Calculated properties

DFT (LDA) gives monoclinic RuIrCo2 [#12] ([010] axis strained by +1.6%, remaining dimensions unchanged) a density of states within about 0.2 eV of the Fermi level of 1.499 states/eV per atom, a mean Fermi velocity of 3.225 10⁵ m/s, a spin polarisation near the Fermi level of -8.85 % and a largest spin moment on one atom of 1.317 μB.
WC gives a 2D sheet of WSeTe a calculated smallest direct gap of 1.350 eV.
DFT (PBE) gives monoclinic In2AlPAs2 [#8] (at 8 GPa) an electron effective mass of 0.08 electron masses.
DFT (PBEsol) predicts that orthorhombic In3GaSbAs3 [#25] has a formation energy of -0.15 eV per atom.
DFT (PBEsol) gives PtTiN2 [R-3m] (at 15 GPa) a density of states within about 0.2 eV of the Fermi level of 0.676 states/eV per atom and a mean Fermi velocity of 3.548 10⁵ m/s.
SevenNet-0 (machine-learned potential) predicts that monoclinic In2GaAlO6 [#8] (-1% equibiaxial strain in (001)) has an energy relative to the unstrained cell of 1.471 meV/atom and a mean in-plane stress, positive in tension of -1.986 GPa.
DFT (LDA) gives tetragonal BiCoS3 [#99] (under uniaxial strain of +2% in the [001] direction) a density of states within about 0.2 eV of the Fermi level of 0.725 states/eV per atom and a uniaxial stress, positive in tension of 1.029 GPa.
hybrid DFT (HSE06) gives AlInN2 [Cm] (+0.75% biaxial strain in the (001) plane) a calculated smallest direct gap of 2.334 eV. Measurements on Al0.5In0.5N (alloy, wurtzite, P63mc) find an optical gap of 2.56 eV (film, sputtered on sapphire, degenerate n-type 10^20-10^21 cm-3, Burstein-Moss shifted).
hybrid DFT (HSE06) predicts that rhombohedral ScAlO3 [#146] (-1.5% equibiaxial strain in (0001)) has a calculated smallest direct gap of 6.521 eV.
DFT (PBEsol) gives monoclinic ScGa3O6 [#8] a shortest distance from O to its first shell of neighbours of 1.835 Å and a longest distance from O to its first shell of neighbours of 2.158 Å.
DFT (PBEsol) gives orthorhombic WVO4 [#65] a magnetic moment of 0.00 μB per atom.
r2SCAN+rVV10 gives tetragonal MnCo3 [#123] (-1% equibiaxial strain in (001)) a density of states within about 0.2 eV of the Fermi level of 0.733 states/eV per atom, a mean Fermi velocity of 3.009 10⁵ m/s, a spin polarisation near the Fermi level of -63.86 % and a largest spin moment on one atom of 3.306 μB. In experiments on unstrained Co0.75Mn0.25 (alloy, Fm-3m), the ordered moment is 0.6 μB (for Co, average moment).